- sodium metastannate in #15: HSE06 hybrid DFT theoretical band gap 4.33 eV; vs measured: band gap 4.2 eV (powder, diffuse reflectance at room temperature)